DFT results

formula & symmetry & theory & volume per atom [Å^3/atom] & observed \\
\hline
CZr & P6/mmm & DFT (LDA) & 13 & CZr (Fm-3m): volume = 12.98 Å³/atom (298 K, diffraction) \\
BHS & P2$_{1}$/m & vdW-DF3-opt1 & 13 & - \\